Simulation summary

compound  symmetry  case  method  remark  result  expt.
Rb4K2Fe2O5  Cm  -  r2SCAN+rVV10  -  maximum site-projected spin moment 3.241 μB  -
ilmenite-type cobalt titanium trioxide  -  -  PBEsol+U  -  maximum site-projected spin moment 2.734 μB  ordered moment = 3.08 μB (for Co, at 1.5 K, by neutron diffraction, on a powder)
tetragonal tribarium silicate  #140  $\mathrm{Mo_{Si}}$ center, site fraction 1/4  HSE06  doubtful: differences from other cells or methods may come from unequal k-meshes, smearings or other settings  maximum site-projected spin moment 1.000 μB  -
YMn3Al4O12  Im-3  -  PBEsol  not the ground state  maximum site-projected spin moment 3.341 μB; ν$_H$ 0.246; speed of sound (longitudinal, polycrystalline) 9.009 km s⁻¹; transverse acoustic velocity v$_T$ in polycrystalline form 5.226 km s⁻¹; elastic Debye temperature θ$_D$ 824.8 K  -
orthorhombic BaMnZnSe$_3$  #63  -  r2SCAN  not the ground state  maximum site-projected spin moment 4.601 μB  -
rubidium hexafluororuthenate(V)  -  (11$\bar{2}$0) surface slab, ca. 8 Å thick  PBEsol  -  maximum site-projected spin moment 1.707 μB  -
triclinic Na$_2$Cu$_3$Ge$_4$O$_{12}$  #2  -  LDA  not the ground state  maximum site-projected spin moment 0.000 μB  -
trigonal CaMgRu$_2$O$_6$  #149  -  HSE06  not the ground state  maximum site-projected spin moment 1.529 μB  -
tetragonal LuVNO  #123  -  r2SCAN  -  maximum site-projected spin moment 2.411 μB  -
cubic neptunium monotelluride(110) slab  #225  d$_{slab}$ = 12.9 Å  LDA  -  maximum site-projected spin moment 3.989 μB  -
rocksalt strontium monosulfide  #225  neutral $\mathrm{H_{i}}$ center, 32 atoms/cell  r2SCAN  doubtful  maximum site-projected spin moment 0.491 μB  -
monoclinic InGa$_5$P$_2$As$_4$  #8  neutral $\mathrm{Ga_{As}}$ center (site 2 of 4), 36 atoms/cell  TPSSh  -  maximum site-projected spin moment 0.000 μB  -
tetragonal KNaGdTaO$_5$(100) slab  #129  d$_{slab}$ = 8.5 Å  PBEsol  -  maximum site-projected spin moment 6.879 μB  -
trigonal UV$_2$O$_6$  #162  -  LDA+U  -  maximum site-projected spin moment 1.389 μB  -
monoclinic SrMn$_2$F$_6$(010) slab  #12  d$_{slab}$ = 6.1 Å  PBEsol  not the ground state  maximum site-projected spin moment 4.344 μB  -
monoclinic MgVO$_2$  #12  -  r2SCAN+D3(BJ)-ATM  -  maximum site-projected spin moment 2.268 μB  -